Calculated properties

r2SCAN meta-GGA predicts that KBa₂Sr₂Ca₂H₅S₄ (space group Ccce, no. 68) has a volume per atom of 23.1 Å³ per atom.
r2SCAN+U gives LiTl2CeF6 (space group Fm-3m) a volume per atom of 16.4 Å³ per atom.
r2SCANh predicts that Mg₃₂CrV₇O₄₀ (space group P2/m, no. 10) has a volume per atom of 9.4 Å³ per atom.
r2SCAN+rVV10 gives 1T-ZrS₂ a volume per atom of 22.8 Å³ per atom.
r2SCAN+rVV10 gives LiGeSi₃As₄ (space group P2/m, no. 10) a volume per atom of 22.9 Å³ per atom.
r2SCAN meta-GGA gives Fe₂TiSi (space group F-43m, no. 216) a volume per atom of 12.7 Å³ per atom.
r2SCAN meta-GGA predicts that Na4BeGaGe4O12(OH) (space group P1) has a volume per atom of 14.1 Å³ per atom.
r2SCAN+U gives tetragonal Ba₂YCu₃O₆ a volume per atom of 14.7 Å³ per atom. Experimentally, Ba2YCu3O6 (P4/mmm) has a volume of 14.75 Å³/atom (diffraction).
r2SCAN+U gives Rb2TiCl4 (space group C2/c) a volume per atom of 29.9 Å³ per atom.
r2SCAN meta-GGA predicts that BaSr₄ZnBeTiN₆ (space group P4/nmm, no. 129) has a volume per atom of 17.6 Å³ per atom.
r2SCAN meta-GGA predicts that ZnAl (space group R-3m) has a volume per atom of 15.1 Å³ per atom.
HSEsol predicts that CaTa₂O₄ (space group Pbcm, no. 57) has a volume per atom of 12.2 Å³ per atom.
HSE06 hybrid DFT gives CaGe(BO₃)₂ (space group R-3, no. 148) a volume per atom of 10.0 Å³ per atom.
r2SCAN meta-GGA gives CaTh(AsO₄)₂ (space group I-4m2, no. 119) a volume per atom of 14.0 Å³ per atom.
r2SCAN meta-GGA predicts that ordered Ta₀.₅Nb₀.₅W (space group Fm-3m, no. 225) has a volume per atom of 16.8 Å³ per atom.
r2SCAN+rVV10 predicts that FeNiGa₄ (space group P4/mmm, no. 123) has a volume per atom of 14.9 Å³ per atom.
r2SCAN meta-GGA predicts that ordered GaSb₀.₅P₀.₅ (space group I-42d, no. 122) has a volume per atom of 24.1 Å³ per atom.
r2SCAN meta-GGA gives ordered ZnSe₀.₅S₀.₅ (space group P-4m2, no. 115) a volume per atom of 21.1 Å³ per atom.
r2SCAN meta-GGA gives MoSb₂O₈ (space group P2/c, no. 13) a volume per atom of 15.2 Å³ per atom.
r2SCAN meta-GGA gives Cs₈Zr₄Ti₆Ge₆O₃₅Te (space group P1, no. 1) a volume per atom of 17.8 Å³ per atom.
r2SCAN meta-GGA predicts that Al₁₂Hf₃₅N₂₅ (space group Amm2, no. 38) has a volume per atom of 13.7 Å³ per atom.
r2SCAN meta-GGA predicts that Zr₄Ir₄As₄H (space group Pm, no. 6) (spin-restricted) has a volume per atom of 15.6 Å³ per atom.
HSEsol predicts that SrHfF₆ (space group Fm-3m, no. 225) has a volume per atom of 21.1 Å³ per atom. Experiment gives SrHfF6 (P21/c) a volume of 15.94 Å³/atom (293 K, diffraction).
r2SCAN meta-GGA predicts that Ti₄In₂N (space group I4₁/amd, no. 141) has a volume per atom of 15.9 Å³ per atom.